First-principles data

crystal & symmetry & functional & result & experimental value \\
\hline
monoclinic MnHgTl$_{2}$Cl$_{6}$ & C2/m & r2SCAN+SOC & magneto-crystalline anisotropy energy density K$_{MCA}$ 0.016 MJ/m³; magnetocrystalline anisotropy (MCA) 0.026 meV per magnetic atom & - \\
Sr3Sn2 & P43212 & r²SCAN & calculated energy band gap 0.5 eV & - \\
tetragonal Ni$_{2}$Y$_{5}$As & I4/mcm & r²SCAN & density of states at the Fermi energy 0.78 per eV per atom & - \\
cubic MnBa$_{4}$Sb$_{3}$O$_{12}$ & Im$\bar{3}$m & r2SCAN+U & logarithmic derivative of the magnetic moment with respect to volume 0.07; incompressibility K 137 GPa & - \\
CsMgPO4·6H2O & F-43m & r²SCAN & atomic volume 10 A^3/atom & volume = 10.09 Å³/atom (295 K, diffraction) \\
BaYAuSe3 & Cmcm & r2SCAN+rVV10 & electron effective mass m$_{n}$* (density of states) 1.1 m₀; effective density of states in the conduction band at 300 K 3e+19 cm^-3; energy separation to the next conduction band 0.05 eV; valence-band hole effective mass 0.60 m₀; valence band DOS mass 0.69 m₀; effective density of states in the valence band at 300 K 1.4e+19 cm^-3 & - \\
LaMgIn3 & I-4m2 & r²SCAN & real permittivity ε′ at 633 nm 1.3; ε″(633 nm) 26 & - \\
tetragonal Fe$_{2}$Nb$_{2}$Y & I4/mmm & r²SCAN & real permittivity ε′ at 633 nm 6.4; ε″(633 nm) 26 & - \\